Calculated properties

LaVN$_2$ in P3$_1$21, no. 152, (10$\bar{1}$0) slab, t$_{film}$ = 11.2 Å by LDA -> theoretical band-gap energy 0.00 eV
CaPt$_4$Au$_8$ in C2/m, no. 12, point defect Ag$_\text{Au}$ (next to 6 Au and 4 Pt), 1 out of 16 by vdW-DF3-opt1 -> N(E) within ~0.4 eV of E$_F$ 0.466 states/eV per atom
Ba$_2$Pt, slab cut parallel to the (11$\bar{2}$0) plane, thickness t ≈ 9 Å by HSE06 (remark: doubtful: this k-mesh is coarse for a metal) -> E$_{vac}$ − E$_F$ 2.31 eV
RhCo3 in P63/mmc, (0001) surface, 6.1 Å film by HSE06 -> theoretical band-gap energy 0.00 eV
Zr$_5$Sb$_3$S in P$\bar{3}$1m, no. 162, neutral point defect v$_\text{S}$, supercell of 54 atoms by r2SCAN+rVV10 -> N(E) within ~0.4 eV of E$_F$ 0.516 states/eV per atom
ScSbO$_4$ in P2$_1$/c, no. 14 by r²SCAN -> volume 11.9 Å^3/atom
CrMnRh$_4$Al$_2$ in P4/mmm, no. 123, point defect W$_\text{Cr}$, 1 out of 4 by SevenNet-0 (machine-learned potential) -> substitutional energy 0.15 eV
Nb$_3$VB$_4$ in Pc, no. 7 by PET-OMat-S (machine-learned potential) -> bulk modulus K 261 GPa
CsAcS$_2$ in R$\bar{3}$m, no. 166, point defect As$_\text{S}$, 1 out of 14 by DD-r2SCANH -> theoretical HOMO-LUMO energy gap ΔE$_{HL}$ 2.050 eV, net μ$_{spin}$ per cell 1 Bohr magnetons, largest local spin magnetic moment μ$_{spin}$ 0.652 Bohr magnetons
As$_2$O$_3$, two-dimensional (2D) nanosheet by HSE06 -> ionization energy 6.80 eV
CdOsF$_6$ in R$\bar{3}$, no. 148, neutral point defect v$_\text{F}$, supercell of 32 atoms by GGA-PBEsol -> N(E) within ~0.4 eV of E$_F$ 0.455 states/eV per atom, electron spin polarization in an energy window around E$_F$ -99.23 %, net μ$_{spin}$ per cell 9 Bohr magnetons
Zr$_2$Mo$_2$C$_3$ in R3m, no. 160, neutral point defect v$_\text{Zr}$ (6-fold site), supercell of 28 atoms by r²SCAN -> average nearest-neighbor outward relaxation at the defect site 0.011 angstrom, displacement d$_{max}$ of the most displaced host atom 0.132 angstrom
ordered GeS$_{0.5}$Se$_{0.5}$ in P2$_1$/c, no. 14, two-dimensional (2D) nanosheet, 1L by HSE06 -> theoretical minimum direct band gap 2.024 eV [experiment: bulk GeS0.5Se0.5 (alloy, Pnma): smallest direct gap = 1.38 eV (polarised absorption and photoreflectance)]
Sr$_2$BiF$_2$ in I4/mmm, no. 139, (101) slab, t$_{film}$ = 7.8 Å by GGA-PBEsol (remark: doubtful) -> E$_{vac}$ − E$_F$ 2.17 eV
SrCaZnAs2 in Cmc21, (110) surface, 8.2 Å film by HSE06 -> E$_{vac}$ − E$_{CBM}$ 1.94 eV
Ti$_2$AlO$_5$ in Cmcm, no. 63 by r2SCAN+D3(BJ) -> N(E) within ~0.4 eV of E$_F$ 0.383 states/eV per atom